formula	symmetry	case	theory	remark	result	observed
Ga3BP3Sb	Amm2	-	r²SCAN	-	atomic volume 19.7 Å³ per atom	-
barium calcium magnesium antimonide (Ba2CaMg6Sb6)	P-31m	-	r2SCAN+D4	doubtful: it includes the strain energy of another functional's geometry	excess enthalpy over a mechanical mixture of P-3m1 CaMg2Sb2 and P-3m1 BaMg2Sb2 15.60 meV per atom	-
ZnCdAl2Ga2O8	C2/m	-	HISS	-	atomic volume 10.2 Å³ per atom	-
argutite (GeO2)	-	uniaxially strained by +1.6% along [001]	SevenNet-l3i5 (machine-learned potential)	-	atomic volume 9.8 Å³ per atom	unstrained GeO2 (P42/mnm): volume = 9.23 Å³/atom (diffraction)